1. Al2O3 [P63/mmc]: BLYP cell volume per atom 9.6 Å³ per atom [expt.: Al2O3 (R-3c): volume = 8.50 Å³/atom (diffraction)]
2. ordered Zn0.2Hg0.8S0.2Se0.2Te0.6 [Cm]: r2SCAN lowest zone-center optical phonon frequency (negative if imaginary) 13.08 cm-1
3. ordered Mg0.25Cd0.25Zn0.5Te [I-4]: HSE06 computed E_g 2.25 eV
4. AlNbO6Pb2 [Fm-3m]: PBEsol one-third of the trace of the high-frequency dielectric tensor 6.873, mean long-wavelength refractive index 2.622, refractive index difference n_e − n_o 0.000
5. BaGa [Imma]: PBEsol electronic density of states near the Fermi level (within about 0.2 eV) 0.706 states/eV per atom, ⟨v_F⟩ 4.039 10⁵ m/s, free-carrier plasma energy averaged over all directions 3.329 eV, orientation-averaged ρλ product 20.57 10⁻¹⁶ Ω m²
6. C3PbSi [R-3m]: HSE06 electronic density of states near the Fermi level (within about 0.2 eV) 0.093 states/eV per atom
7. C4CuK3N4 [R3c]: r2SCAN+D3(BJ)-ATM computed min. direct gap 4.382 eV
8. KN2Ta [I-42d]: DD-r2SCANH computed E_g 4.17 eV [expt.: KN2Ta (Pbca): band gap = 2.5 eV (powder, diffuse reflectance)]
9. PtSSe3Zr [P3m1], (0001) in-plane biaxial strain of +2.25%: r2SCAN+D3(BJ) strain-induced change in total energy 11.75 meV per atom, mean in-plane stress σ_∥ (positive = tensile) 3.569 GPa
10. Ba2O6SrW [C2/m]: r2SCAN static ε_r 24.8
11. CsI2 [C2/m]: PBEsol (remark: without LO-TO splitting) highest-frequency Γ mode without LO–TO splitting 160 cm-1
12. Cu2In4Ni [I4/mmm]: vdW-DF-cx (remark: doubtful: it includes the strain energy of another functional's geometry) E_form 0.03 eV atom⁻¹
13. CrIr5 [P-62m]: SevenNet-l3i5 (machine-learned potential) Hill-averaged shear modulus G_H 102.7 GPa, E_Hill 278.8 GPa, C11 476.4 GPa, C12 277.4 GPa, C13 236.3 GPa, C33 496.8 GPa
14. Na2HfSeO6 [R-3], on the lattice of Na2HfTeO6: r2SCAN lowest zone-center optical phonon frequency (negative if imaginary) 57.00 cm-1
15. SeSn3Te5Zn3 [Cm]: SCAN0 computed min. direct gap 1.546 eV
16. Be2V [P63/mmc], using the Be2Mo cell parameters: r2SCAN+D3(BJ)-ATM computed E_g 0.00 eV